Calculated properties

Ni5GeSi [P4/mmm], Al substituting for Ge, 1 in 4 by r2SCAN -> lattice constant a 3.619 Å, lattice parameter c 6.129 Å, mean dopant–neighbour distance over the 12 closest atoms 2.515 Å, atomic volume change ΔΩ/Ω0 -0.043 %
Nb3VS10 [Pm] by LDA (remark: doubtful: it includes the strain energy of another functional's geometry) -> heat of formation -0.7 eV atom⁻¹
Sc6P2As3Sb [C2/m] by PET-OMat-S (machine-learned potential) -> incompressibility 82 GPa
TaW2Mo2 [R-3m] by r2SCAN -> DOS near EF (about ±0.4 eV) 0.430 states/eV per atom
HfZr4CN4 [Imm2] by r2SCAN -> volume per atom 12 A^3/atom
ordered Sn0.5Si0.5STe [P21] by MS0 (remark: doubtful: it includes the strain energy of another functional's geometry) -> heat of formation -0.3 eV atom⁻¹
TaWMo2S8 [Pm], neutral S vacancy (site 5 of 8), 24-atom cell by HSE06+D3(BJ) -> DOS near EF (about ±0.4 eV) 0.195 states/eV per atom
CoPt [P21/m] by r2SCAN -> magnetic moment 1.2 μ_B/atom; vs experiment: CoPt (P4/mmm): net moment = 1.2 μB/atom